Computed values

Calculations on CrCo3 (I4/mmm) (under biaxial strain of +1% in the (001) plane) with PBEsol (remark: doubtful) yield a mean atomic volume of 10.3 Å^3/atom. Calculations on Ta5Mn4Co (P4/mmm) (at 16 GPa) with PET-OMat-S (machine-learned potential) yield a mean atomic volume of 13.5 Å^3/atom. With r2SCAN, we obtain for Pd2CuSn (P4/mmm) a mean atomic volume of 15.4 Å^3/atom. With r2SCAN, we obtain for BaSrGe4O6 (Amm2) a mean atomic volume of 17.4 Å^3/atom. Calculations on AuSi4Sb2 (C2/m) (+2% biaxial strain in the (001) plane) with PET-OMAD-S (machine-learned potential) yield a mean atomic volume of 21.4 Å^3/atom. With r2SCAN, we obtain for UPt4Sn (F-43m) a mean atomic volume of 18.4 Å^3/atom. With r2SCAN, we obtain for TiW2CrN4 (P-6m2) a mean atomic volume of 9.8 Å^3/atom. With r2SCAN, we obtain for VRu (Imma) a mean atomic volume of 13.4 Å^3/atom. Measurements on VRu (Pm-3m) find a volume of 13.37 Å³/atom (diffraction). Calculations on C6H6IP (P2_1/m) (under an applied pressure of 2 GPa) with HSE06+D3 yield a mean atomic volume of 11.6 Å^3/atom. With LDA, we obtain for TiZnIn (P6_3/mmc) a mean atomic volume of 16.6 Å^3/atom. With r2SCAN, we obtain for CaLaIr4As4 (P4/mmm) (+4.5% biaxial strain in the (001) plane) a mean atomic volume of 19.9 Å^3/atom. Calculations on Al4InGaP4As2 (Cm) (uniaxial [001] strain of +4.5%) with PBEsol yield a mean atomic volume of 22.5 Å^3/atom. With BEEF-vdW, we obtain for CaZnGe (P6_3/mmc) a mean atomic volume of 22.6 Å^3/atom. With r2SCAN, we obtain for Rh7Sn3 (C2/m) (uniaxial [010] strain of +1.5%) a mean atomic volume of 15.6 Å^3/atom. With r2SCAN, we obtain for CoIn8 (P-62m) (under biaxial strain of -0.75% in the (0001) plane) a mean atomic volume of 23.3 Å^3/atom. Calculations on FeCl2F6 (R-3) (under an applied pressure of 1.5 GPa) with rev-vdW-DF2 yield a mean atomic volume of 14.0 Å^3/atom. With GFN1-xTB (tight binding), we obtain for CuAu-ordered GaP0.5As0.5 (under biaxial strain of -2% in the (001) plane) a mean atomic volume of 22.7 Å^3/atom. With HSE06, we obtain for MnCo3Pt2Ni2 (P-4m2) (at 4 GPa) a mean atomic volume of 12.7 Å^3/atom. Calculations on Zr6GaP2 (P-62m) (+1.5% biaxial strain in the (0001) plane) with PET-OMat-S (machine-learned potential) yield a mean atomic volume of 19.6 Å^3/atom. Calculations on ordered Zr0.2Ti0.8Se2 (P-3m1) with rVV10 yield a mean atomic volume of 23.1 Å^3/atom. With r2SCAN, we obtain for CsRb2ReO4 (I-42m) a mean atomic volume of 21.8 Å^3/atom. With rev-vdW-DF2, we obtain for InGa7Se5S3 (P3m1) (under biaxial strain of -4.5% in the (0001) plane) a mean atomic volume of 22.8 Å^3/atom. With PBEsol, we obtain for MnAuIn (I4mm) a mean atomic volume of 17.3 Å^3/atom. Calculations on Fe3PtNi2 (Cmmm) with SevenNet-l3i5 (machine-learned potential) yield a mean atomic volume of 12.2 Å^3/atom. With r2SCAN, we obtain for RhSn (Pnma) (under biaxial strain of +1.2% in the (100) plane) a mean atomic volume of 19.1 Å^3/atom. Experiment gives unstrained RhSn (P213) a volume of 16.90 Å³/atom (diffraction). Calculations on C5N4 (R3c) (under biaxial strain of +2% in the (11-20) plane) with HSE06+D3 yield a mean atomic volume of 15.5 Å^3/atom. Calculations on Ca4Ni4Si3Ge (R3) (under biaxial strain of +1.5% in the (0001) plane) with HISS yield a mean atomic volume of 19.4 Å^3/atom. Calculations on TaMo8 (I4/mmm) with EAM (force field) yield a mean atomic volume of 15.8 Å^3/atom. With r2SCAN, we obtain for MgHf2Pt4Zn (R-3m) (uniaxial [0001] strain of +2.4%) a mean atomic volume of 16.7 Å^3/atom. Calculations on Y3SiN (Pm-3m) with r2SCAN (remark: doubtful: two programs disagree under PBEsol) yield a mean atomic volume of 20.7 Å^3/atom. With r2SCAN, we obtain for La2Ag2Cu (C2/m) a mean atomic volume of 24.9 Å^3/atom. Calculations on La6CuAuAl6Si4 (P-62m) with PBEsol yield a mean atomic volume of 21.6 Å^3/atom.